Calculated properties

compound & space group & case & measured & method & result \\
\hline
Ge2Sb4Se3Te5 & Pm & Bi substituting for Sb (site 4 of 4), 1 in 8 & - & rev-vdW-DF2 & lattice parameter a 7.248 Å; length of lattice vector b 4.203 Å; c-axis length 13.73 Å; average distance from the dopant site to its 6 nearest neighbors 3.049 Å; relative change in volume per atom 0.484 % \\
In2AlAs2Sb & Imm2 & Sn substituting for In (next to 4 As), 1 in 10 & - & GGA-PBEsol & lattice parameter a 4.294 Å; length of lattice vector b 4.344 Å; average distance from the dopant site to its 4 nearest neighbors 2.663 Å; relative change in volume per atom 1.072 % \\
Pd$_3$CaO$_4$ & Pm-3n & F$_\text{O}$ center, on 1 of 16 sublattice sites & - & GGA-PBEsol & lattice parameter a 5.754 Å; average distance from the dopant site to its 3 nearest neighbors 2.117 Å; relative change in volume per atom 1.357 % \\
MoSeTe & P-6m2 & Nb substituting for Mo (next to 6 Se), 1 in 8 & - & rev-vdW-DF2 & lattice parameter a 3.440 Å; c-axis length 13.41 Å; average distance from the dopant site to its 6 nearest neighbors 2.597 Å; relative change in volume per atom 0.347 % \\
ordered W$_{0.5}$Mo$_{0.5}$Se$_{0.5}$Te$_{1.5}$ & P3m1 & vanadium substitutional on tungsten, on 1 of 4 sublattice sites & - & rev-vdW-DF2 & lattice parameter a 3.480 Å; c-axis length 13.76 Å; average distance from the dopant site to its 6 nearest neighbors 2.674 Å; relative change in volume per atom -0.223 % \\
delta-SnAu & P6$_3$/mmc & Cd$_\text{Sn}$ center, on 1 of 16 sublattice sites & - & GGA-PBE & lattice parameter a 4.392 Å; c-axis length 5.658 Å; average distance from the dopant site to its 6 nearest neighbors 2.911 Å; relative change in volume per atom -0.544 % \\
NaGe$_3$P$_3$ & Pmc2$_1$ & - & a = 3.628, b = 8.407, c = 10.332 Å (93 K, diffraction, on the paper's own axes) & LDA & lattice parameter a 3.596 Å; length of lattice vector b 8.173 Å; c-axis length 10.19 Å \\
chalcopyrite CuAlSe2 & I-42d & - & a = 5.602, c = 10.944 Å (chalcopyrite), density = 4.7 g/cm³ (chalcopyrite) & GGA-PBE & lattice parameter a 5.647 Å; c-axis length 11.16 Å; D$_{calc}$ 4.639 g/cm^3; average distance from each atom to its closest neighbor 2.433 Å; Al–neighbour distance averaged over the 4 closest atoms 2.430 Å \\
AlIn$_5$N$_6$ & R3 & - & - & r²SCAN & lattice parameter a 6.013 Å; c-axis length 16.80 Å \\
Al2CTe & R3m & - & - & GGA-PBEsol & lattice parameter a 3.627 Å; c-axis length 19.98 Å \\
InGa3Te2Se2 & P3m1 & - & - & PBE+D3(BJ) & lattice parameter a 3.999 Å; c-axis length 16.36 Å \\
SrCrO2 & P4/mmm & Au substituting for Cr, 1 in 8 & - & GGA-PBE & lattice parameter a 4.038 Å; c-axis length 3.452 Å; average distance from the dopant site to its 4 nearest neighbors 2.165 Å; relative change in volume per atom 2.384 % \\